Calculated properties

[r2SCAN+rVV10] Cd2 S1 Te1 (P3m1): net moment = 0.00 μB per atom
[GGA-PBEsol] Hf2Si (I4/mcm): volume = 18.2 Å³ per atom
[r2SCAN meta-GGA] N1 Si1 Ta3 (Cmcm): volume = 13.9 Å³ per atom
[HSE06 hybrid DFT] AgTaWO6 (Ima2): volume = 15.5 Å³ per atom
[r2SCAN meta-GGA] GaTiTaO6 (P42nm), (110) surface: surface energy = 0.83 J/m²
[r2SCAN meta-GGA] Ba1 Se3 Ta1 (11-20) (P6₃/mmc): surface energy = 0.28 J/m²
[a learned potential] Ag1 In1 Mg2 S4 (Cm), pair: In Mg: cost of the cheapest exchange of two atoms by a learned potential, in cells that it relaxed and DFT didn't = 0.20 eV, height of the lowest other order in the smallest cells, or in any if it lies clearly below the crystal, by a learned potential, in cells that it relaxed and DFT didn't = 23 meV per atom
[linear response in r2SCAN] Zr2BeAs (P21/m): electron-phonon coupling λ in r2SCAN = 0.30
[r2SCAN meta-GGA] Bi1 Nb3 (110) (Pm-3n): surface energy = 1.85 J/m²
[r2SCAN, from the Fermi surface] Ni3 Pd4 (R-3m): mean plasma frequency = 5.36 eV
[r2SCAN+rVV10] BiSbTe3 (R3m): bulk modulus = 30 GPa
[r2SCAN+rVV10] Ba1 Na2 O2 (P-3m1): net moment = 0.00 μB per atom
[r2SCAN meta-GGA] Bi1 Ca1 Hg2 (I4/mmm): ratio of the second-greatest to the greatest of the three principal plasma energies = 0.82, share of sunlight that a flat surface absorbs = 35 %, transmittance of daylight through a film 10 nm thick = 19 %, plasmonic quality −ε1/ε2 at 633 nm = 0.48, reflectance at 633 nm = 66 %, contrast of the reflectance between polarisations at 633 nm = 21 points
[GGA-PBEsol] O6 Rb1 W2 (Fd-3m): density = 6.67 g/cm³, energy above competing phases = 44 meV/atom, states at Fermi level = 0.69 per eV per atom
[Boltzmann equation in the hybrid HSE06] Li2 Mg1 S4 Sn1 (I-4): share of the lattice thermal conductivity that is tunnelling between modes at 300 K by the Boltzmann equation in HSE06 = 1.14 %, ratio of the best direction's lattice thermal conductivity to the worst's at 300 K by the Boltzmann equation in HSE06 = 1.25, lattice thermal conductivity in its worst direction at 300 K by the Boltzmann equation in HSE06 = 8.85 W/(m K), mean width of the phonons, as a share of their frequency, at 300 K by the Boltzmann equation in HSE06 = 1.28 %, mean lattice thermal conductivity in HSE06 at 300 K = 9.59 W/(m K)
[r2SCAN+rVV10] Ga1 Li3 Mg4 (R-3m): shear modulus = 25 GPa, Young's modulus = 60 GPa
[r2SCAN+rVV10] Hf2 Sn1 (Pnma): shear modulus = 59 GPa, Young's modulus = 153 GPa
[rev-vdW-DF2] As1 Se2 (P2₁): volume = 24.7 Å³ per atom
[Boltzmann equation in r2SCAN] CeRu4As12 (Im-3): share of the lattice thermal conductivity that is tunnelling between modes at 300 K by the Boltzmann equation in r2SCAN = 3.07 %, mean width of the phonons, as a share of their frequency, at 300 K by the Boltzmann equation in r2SCAN = 0.53 %
[r2SCAN+rVV10] Ge2 Te3 (01-18) (R-3m): work function = 4.95 eV
[r2SCAN, at 300 K with vibrations] zircon-type ZrSiO₄: volume at 300 K with vibrations by r2SCAN = 11.02 Å³ per atom [experiment: volume = 10.86 Å³/atom (diffraction)]
[r2SCAN+rVV10] Bi2 Ca1 Mg1 Sr1 (Cmc2₁): bulk modulus = 35 GPa
[r2SCAN meta-GGA] ScTeBr (Pmmn): theoretical band gap = 0.91 eV
[r2SCAN meta-GGA] Ge1 Li2 Pd1 (F-43m): root-mean-square Fermi velocity = 9.38 10⁵ m/s, plasma frequency along a = 7.47 eV, plasma frequency along b = 7.47 eV, plasma frequency along c = 7.47 eV
[TASK] Mg4Se3S (R3m): theoretical excess of the least direct gap over the band gap in TASK = 0.04 eV
[r2SCAN meta-GGA] Ga1 Mg4 Na1 (Pmma): density = 2.16 g/cm³, energy above competing phases = 52 meV/atom, cohesive energy = 1.82 eV/atom, states at Fermi level = 0.30 per eV per atom
[r2SCAN meta-GGA] Al1 Hg1 Sr1 (Pnma): bulk modulus = 46 GPa
[r2SCAN meta-GGA] Al6 O11 Sr2 (Pnnm): volume = 11.8 Å³ per atom [experiment: volume = 11.84 Å³/atom (diffraction)]
[HSE06 hybrid DFT] K1 S2 Sb1 (C2/c): theoretical band gap = 2.21 eV [experiment: band gap = 1.67 eV (polycrystal, 300 K, database entry flagged as not calculated)]
[r2SCAN meta-GGA] CaNiRuB2 (C2/c): bulk modulus = 143 GPa
[HSE06 hybrid DFT] MgZn4Se5 (I-4), temperature: 300, grain: 20: lattice thermal conductivity along c at 300 K by the Boltzmann equation in HSE06 = 12.29 W/(m K)
[HSE06 hybrid DFT] La3 S6 Sc1 (Pnnm): theoretical least direct gap = 1.29 eV, density = 4.63 g/cm³